{"compound": "monoclinic ordered Sn0.5Ge0.25Si0.25O2", "space_group": "P2/m", "method": "r²SCAN+D3(BJ)", "transverse speed of sound in a polycrystal [km/s]": 4.514, "elastic Debye temperature [K]": 690.6}
{"compound": "tetragonal BaTiO3", "system": "+1% strain applied along the [100] axis", "method": "GGA-PBEsol", "lowest optical phonon at the zone centre (negative if imaginary) [cm⁻¹]": -176.7}
{"compound": "trigonal ReMoSSe3", "space_group": "P3m1", "method": "r2SCAN meta-GGA", "remark": "doubtful", "largest spin moment on one atom [μB]": 0.699}
{"compound": "rhombohedral InCuTa2O6", "space_group": "R32", "method": "GGA-PBEsol", "density [g/cm³]": 8.802, "mean distance to the nearest neighbour [Å]": 2.068, "lattice constant a [Å]": 5.424, "lattice constant c [Å]": 14.13, "mean distance from the In site to its 3 nearest neighbours [Å]": 2.563}
{"compound": "ScPb2TaO6", "space_group": "Amm2", "system": "-1% biaxial strain in the (001) plane", "method": "r2SCAN meta-GGA", "computed smallest direct gap [eV]": 3.374}
{"compound": "In4SbAlN6", "space_group": "P3m1", "system": "on the lattice of In4GaAlN6", "method": "GGA-PBEsol", "mean distance to the nearest neighbour [Å]": 2.048, "mean distance from the Sb site to its 4 nearest neighbours [Å]": 2.194}
{"compound": "TiMoN2", "space_group": "P-6m2", "method": "MACE-MPA-0 (machine-learned potential)", "bulk modulus [GPa]": 266}
{"compound": "cubic Zn2PdAl", "space_group": "F-43m", "method": "PET-MAD-S 1.6 (machine-learned potential)", "remark": "without LO-TO splitting", "highest zone-center phonon [cm-1]": 246}
{"compound": "monoclinic MgHgAs2O7", "space_group": "C2", "method": "MACE-MPA-0 (machine-learned potential)", "remark": "doubtful: it relaxed to a cell whose proportions differ from the given one's by over 8%; without LO-TO splitting", "highest zone-center phonon [cm-1]": 846}
{"compound": "In3P2As", "space_group": "P3m1", "system": "-0.5% biaxial strain in the (0001) plane", "method": "GGA-PBEsol", "energy relative to the unstrained cell [meV/atom]": 0.558, "mean in-plane stress, positive in tension [GPa]": -0.667}
{"compound": "Ga2AlP3", "space_group": "P3m1", "system": "+2.4% uniaxial strain along [1-100], other dimensions held", "method": "r2SCAN meta-GGA", "computed smallest direct gap [eV]": 2.125}
{"compound": "cubic Na3P", "space_group": "Fm-3m", "system": "in the Na3As lattice", "method": "r2SCAN meta-GGA", "remark": "without LO-TO splitting", "highest zone-center phonon [cm-1]": 189}
{"compound": "rock-salt AgCl", "space_group": "Fm-3m", "system": "applied [110]–[001] shear of +1.12%", "method": "GGA-PBE", "energy relative to the unstrained cell [meV/atom]": 0.056, "shear stress [GPa]": 0.070}
{"compound": "tetragonal Na2Zn2CSe", "space_group": "P4mm", "system": "+2.4% strain applied along the [001] axis", "method": "vdW-DF-cx", "hole mass (harmonic mean over directions) [m_e]": 0.781}
{"compound": "hexagonal SrAlGa", "space_group": "P-6m2", "method": "r2SCAN meta-GGA", "lowest optical phonon at the zone centre (negative if imaginary) [cm⁻¹]": 94.99}
{"compound": "trigonal MoReS2Se2", "space_group": "P3m1", "method": "GGA-PBE", "remark": "doubtful: it includes the strain energy of another functional's geometry", "formation energy [eV/atom]": -0.47}
{"compound": "monoclinic ordered GaP0.25As0.25Sb0.5", "space_group": "Cm", "method": "PET-OMAD-S (machine-learned potential)", "volume [Å³/atom]": 24.7}
{"compound": "trigonal SrHfS3", "space_group": "P3m1", "method": "GGA-PBEsol", "electron effective mass [m_e]": 0.78}
{"compound": "FeB-type TiSi", "space_group": "Pnma", "method": "BLYP", "remark": "doubtful: the average over energy may be far from the value at the Fermi level itself, and can even change the other way", "density of states within about 0.2 eV of the Fermi level [states/eV per atom]": 0.349}
{"compound": "Fe3PdPtNi", "space_group": "P3m1", "method": "r2SCAN meta-GGA", "density of states within about 0.2 eV of the Fermi level [states/eV per atom]": 0.606, "spin polarisation near the Fermi level [%]": -59.83, "largest spin moment on one atom [μB]": 3.079}
{"compound": "TaMoN", "space_group": "P4/nmm", "system": "-2.25% biaxial strain in the (110) plane", "method": "GGA-PBE", "density of states within about 0.2 eV of the Fermi level [states/eV per atom]": 0.251, "energy relative to the unstrained cell [meV/atom]": 27.59, "mean in-plane stress, positive in tension [GPa]": -16.81}
{"compound": "Mo4Se5S3", "space_group": "Cm", "system": "+1% uniaxial strain along [010]", "method": "DFT-LDA", "remark": "doubtful", "electron effective mass [m_e]": 0.69}
{"compound": "hexagonal WPF", "space_group": "P-6m2", "method": "PW91", "remark": "doubtful: it includes the strain energy of another functional's geometry", "formation energy [eV/atom]": -0.41}
{"compound": "delta-AuSn", "space_group": "P63/mmc", "method": "GGA-PBEsol", "formation energy [eV/atom]": -0.22, "experiment": "formation enthalpy = -30.5 kJ/mol (at 273 K, by metal solution calorimetry)"}